Computed values

formula	symmetry	measured	theory	V/N [Å³ per atom]
NbIr	P4/mmm	volume = 15.68 Å³/atom (diffraction)	r2SCAN	15.8
Co$_7$Ag intermetallic	#8	-	PBEsol	11.2